DFT results

When Bi$_{3}$PO$_{7}$ [#2] is calculated with DFT (PBE), the heat of formation is -1.40 eV/atom. When GeSSe [#156] is calculated with DFT-LDA (remark: without LO-TO splitting), the top zone-centre optical mode is 349 cm^-1. We ran MACE-MPA-0 (machine-learned potential) on Pb2ZrTiO6 [P4mm] (remark: doubtful: it relaxed to a cell whose proportions differ from the given one's by over 8%) and found that its structural energy difference relative to the P4/mmm form is -55.40 meV per atom. We ran mBJ on KLaTi$_{2}$O$_{6}$ [#38] (remark: doubtful) and found that its hole effective mass (harmonic mean over directions) is 1.504 m_0. We ran PBE+D3(BJ) on zirconium ditelluride [#164] (+1% isotropic strain within the (0001) plane) and found that its ε$_{zz}$ (z normal to the (0001) plane) is -0.426 %. We ran DFT (PBE) on PbSi$_{4}$C$_{5}$ [#160] (+2.4% isotropic strain within the (0001) plane) and found that its average volume per atom is 12.4 Å3/atom. We ran RPBE on fcc nickel (uniaxial [110] strain of -0.75%) and found that its magnetic moment per atom is 0.66 μ_B/atom. Experiment gives unstrained Ni (fcc, Fm-3m) a saturation moment per atom of 0.606 μB (0 K). We ran DFT (PBE) on Fe$_{5}$NiTe$_{6}$ [#164] and found that its magnetic moment per atom is 0.81 μ_B/atom. When Ga$_{2}$NP [#156] is calculated with DFT-LDA (remark: without LO-TO splitting), the top zone-centre optical mode is 579 cm^-1. When Hf5NbN6 [C2/m] (+1.5% biaxial strain in the (001) plane) is calculated with DFT (PBE), the maximum first-shell bond length around niobium is 2.347 angstrom and the ε$_{zz}$ (z normal to the (001) plane) is -1.140 %. When Ti2TaCo3 [Cm] is calculated with DFT (r2SCAN), the distance from cobalt to the closest atom in its first coordination shell is 2.396 angstrom and the maximum first-shell bond length around cobalt is 2.959 angstrom. When TaNb$_{5}$As$_{3}$P$_{3}$ [#8] ([010], [001] shear strain component = +1.2%) is calculated with DFT (PBEsol), the computed electronic band gap is 0.00 eV. When tantalum nickel sulfide [#63] (-0.5% isotropic strain within the (010) plane) is calculated with PBE+D3(BJ), the average volume per atom is 18.8 Å3/atom. We ran DFT (PBEsol) on YSc$_{2}$Al$_{2}$N$_{5}$ [#160] (-2% isotropic strain within the (0001) plane) and found that its ε$_{zz}$ (z normal to the (0001) plane) is 0.807 %. When hexagonal La2O3 [P-3m1] is calculated with HSE06@PBE, the computed electronic band gap is 5.74 eV. As measured, it has a band gap of 5.4 eV. We ran MEAM (force field) on MnFe$_{2}$ [#12] (uniaxial strain ∥ [100]: -2.25%, transverse dimensions constant) (remark: doubtful) and found that its strain energy per atom is 4.804 meV per atom and its uniaxial stress (tension positive) is -5.859 GPa. We ran DFT (PBE) on Ni$_{2}$GeSi [#31] (-2% isotropic strain within the (010) plane) and found that its maximum first-shell bond length around germanium is 2.779 angstrom and its ε$_{zz}$ (z normal to the (010) plane) is 2.341 %. We ran DFT (PBE) on GeSi5N8 [I-4] (-1.5% biaxial strain in the (001) plane) and found that its computed E$_{g}$ (direct) is 3.762 eV. When CrH2 [Fm-3m] is calculated with MACE-MPA-0 (machine-learned potential) (remark: not the ground state), the average volume per atom is 5.8 Å3/atom. We ran MACE-MPA-0 (machine-learned potential) on PbAl$_{2}$ZrO$_{6}$ [#123] and found that its average volume per atom is 10.6 Å3/atom. We ran DFT (PBE) on half-Heusler MgCuSn and found that its B$_{0}$ is 64 GPa. We ran MACE-MPA-0+D3(BJ) (machine-learned potential) on Mg$_{7}$ZnO$_{8}$ [#10] (+3% equibiaxial strain in (010), other strain components zero) and found that its strain energy per atom is 19.85 meV per atom and its mean in-plane stress σ$_{∥}$ (positive = tensile) is 10.58 GPa. We ran DFT (r2SCAN) on Ba$_{4}$HfCr$_{3}$O$_{12}$ [#65] and found that its largest local spin magnetic moment μ$_{spin}$ is 2.190 Bohr magnetons. When InGaPAs [P-4m2] (-3.6% biaxial strain in the (110) plane) is calculated with DFT (PBEsol), the computed electronic band gap is 0.44 eV. When rutile titanium dioxide (+1.2% isotropic strain within the (001) plane) is calculated with SevenNet-0 (machine-learned potential), the strain energy per atom is 2.863 meV per atom and the mean in-plane stress σ$_{∥}$ (positive = tensile) is 3.529 GPa. We ran DFT (r2SCAN) on WTiO$_{4}$ [#47] (-1.5% isotropic strain within the (100) plane) and found that its density of states within about 0.4 eV of the Fermi energy is 0.475 states/eV per atom, its strain energy per atom is 6.605 meV per atom and its mean in-plane stress σ$_{∥}$ (positive = tensile) is -6.126 GPa. We ran DFT (r2SCAN) on InGaN$_{2}$ [#187] (remark: doubtful: the gap is so narrow that the bands may be crossed or inverted) and found that its computed E$_{g}$ (direct) is 0.326 eV. Measurements on In0.5Ga0.5N (alloy, wurtzite, P63mc) find a band gap of 1.75 eV (film, 295 K, optical absorption). When Al$_{3}$BAs$_{4}$ [#215] is calculated with DFT (PBE) (remark: doubtful), the ε(0) is 12.6. We ran MACE-MPA-0 (machine-learned potential) on Pb$_{2}$CrSe$_{2}$Te [#156] (remark: doubtful: it relaxed to a cell whose proportions differ from the given one's by over 8%; without LO-TO splitting) and found that its top zone-centre optical mode is 165 cm^-1. When MgInAlO$_{4}$ [#74] (uniaxial [001] strain of -2%) is calculated with BLYP, the strain energy per atom is 1.977 meV per atom and the uniaxial stress (tension positive) is -2.558 GPa. When In$_{6}$PAs$_{5}$ [#156] is calculated with PET-OMAD-S (machine-learned potential), the lowest zone-center optical phonon frequency (negative if imaginary) is 27.90 cm^-1. We ran DFT (PBE) on Ti$_{2}$HfO$_{5}$ [#8] (-1.2% isotropic strain within the (001) plane) and found that its computed electronic band gap is 0.00 eV.